Compound  Symmetry  System  experimental value  Method  Remark  Result
Hf2Ti2SnS10  C2/m  -  -  r2SCAN+D3(BJ)  -  formation energy -1.5 eV/atom
Sr2HfPtO6  Fm-3m  at 10 GPa  -  DD-RSH-CAM  -  theoretical direct band gap 5.154 eV; median optical excitation energy 10.91 eV
SnZn2F6  P-62m  -  -  r²SCAN  -  mean atomic volume 14 Å^3/atom
SnGeC4  P3m1  -  -  r²SCAN  -  mass per unit volume 5.959 g/cm^3; mean NN distance 1.823 Å; cell parameter a 2.723 Å; lattice constant c 20.77 Å; mean bond length between the C site and its 4 nearest neighbours 1.817 Å
HfZrSiO6  P3m1  fixed HfZrTiO6 cell  -  r2SCAN+rVV10  -  theoretical E_gap 2.9 eV
Co6Zn3Al2Ga  Cmmm  fixed Ir6Zn3Al2Ga cell  -  r²SCAN  -  mean NN distance 2.573 Å; mean bond length between the Co site and its 8 nearest neighbours 2.599 Å
C6H8N2O3  C2/c  under 6 GPa pressure  C6H8N2O3 (C2/c) at ambient pressure: volume = 9.15 Å³/atom (120 K, diffraction)  HSE06+D3(BJ)  -  mean atomic volume 7 Å^3/atom
Li2TaBiO6  R3  -  -  SevenNet-0 (machine-learned potential)  without LO-TO splitting  maximum zone-center phonon frequency (no LO-TO splitting) 728 cm-1
NaSc2BiO6  R3  -  -  r²SCAN  -  mean atomic volume 13 Å^3/atom
ScZr2In3  Cmmm  -3.6% (010) biaxial strain  -  MACE-MPA-0 (machine-learned potential)  -  E_strained − E_unstrained 25.26 meV/atom; ⟨σ∥⟩ (tension positive) -5.356 GPa
Rb3CrH6  Fm-3m  -  -  DFT-LDA  -  electron band mass 0.64 m_0
Ti4N5  I4/m  shear strain of +5.4% between the [110] and [001] directions  -  GGA-PBEsol  doubtful: two programs disagree under PBEsol  extinction coefficient at 589 nm 1.986
Li7NbO6  R3  -  -  GGA-PBEsol  -  electron band mass 2.51 m_0
La2PdNiSb2  P-6m2  -  -  HSE  -  average DOS within approximately ±0.2 eV of the Fermi level 0.412 states/eV per atom; modulus of rigidity (Hill average) 38.58 GPa; Young's modulus (Voigt–Reuss–Hill average) 100.7 GPa; stiffness matrix element C11 159.2 GPa; stiffness matrix element C12 90.50 GPa; stiffness matrix element C13 49.22 GPa
TiCo6Al5  Cmmm  -  -  HSE  -  mean atomic volume 11 Å^3/atom
Sn4Hg2S3Te3  Pm  -  -  HSE  -  theoretical E_gap 0.8 eV
Mg2Hg5Se2Te5  R3m  -  -  r²SCAN  -  formation energy -0.5 eV/atom
CrBiO3  Pm-3m  -  CrBiO3 (C2/c): volume = 11.78 Å³/atom (7 K, diffraction)  SevenNet-0 (machine-learned potential)  not the ground state  mean atomic volume 12 Å^3/atom
TaPt6Ge  P4/mmm  -  -  GGA-PBEsol  -  mean atomic volume 15 Å^3/atom
Zr2PtNiSi4  Cmc21  biaxially strained by +2.25% in the (001) plane, cell otherwise fixed  -  r²SCAN  -  mean NN distance 2.509 Å; minimum distance from Si to its nearest neighbors 2.394 Å; distance from Si to its farthest first-shell neighbor 3.094 Å
RuCo4Al5  Cmmm  biaxially strained by -2.4% in the (001) plane, cell otherwise fixed  -  DFT-LDA  -  average DOS within approximately ±0.2 eV of the Fermi level 0.313 states/eV per atom
BaSrHfS4  I4mm  -  -  SevenNet-0 (machine-learned potential)  -  mean atomic volume 27 Å^3/atom
IrCu  I41/amd  -  -  HSE  -  compression modulus 251 GPa
Cd6Zn  R-3  -  -  HSE12s  -  lowest q = 0 optical phonon frequency ν_opt (minus sign if imaginary) 40.97 cm-1
vanadium aluminum carbide MAX phase  P63/mmc  -1.6% (11-20) biaxial strain  -  PET-MAD-S 1.6 (machine-learned potential)  -  E_strained − E_unstrained 7.365 meV/atom; ⟨σ∥⟩ (tension positive) -6.391 GPa
Y2Zn17  R-3m  -1.2% (0001) biaxial strain  -  BEEF-vdW  -  average DOS within approximately ±0.4 eV of the Fermi level 0.258 states/eV per atom; E_strained − E_unstrained 3.016 meV/atom; ⟨σ∥⟩ (tension positive) -2.213 GPa
Hg4Zn4SeSTe6  P1  -  -  r²SCAN  -  cell parameter a 8.438 Å; b 8.445 Å; lattice constant c 8.752 Å; mass per unit volume 6.719 g/cm^3; mean NN distance 2.583 Å; minimum distance from Se to its nearest neighbors 2.465 Å
YGa12  Fm-3m  -  -  SCAN  -  average DOS within approximately ±0.4 eV of the Fermi level 0.198 states/eV per atom
NiNbGe2  P4/nmm  no spin  -  DFT-LDA  -  energy with respect to the ferromagnetically initialized state 0.00 meV per Ni atom
CuGa2PS2  I-4m2  -  -  HSE  -  theoretical direct band gap 1.588 eV; harmonic average of the effective mass of holes over crystal directions 0.404 m_0
Ga3Al2P4As  R3m  -  -  PBE0  -  theoretical direct band gap 2.981 eV
CrRh4NiZn2  P4/mmm  -  -  GGA-PBEsol  -  mass per unit volume 10.64 g/cm^3; mean NN distance 2.574 Å; cell parameter a 3.836 Å; lattice constant c 6.926 Å; mean bond length between the Zn site and its 8 nearest neighbours 2.584 Å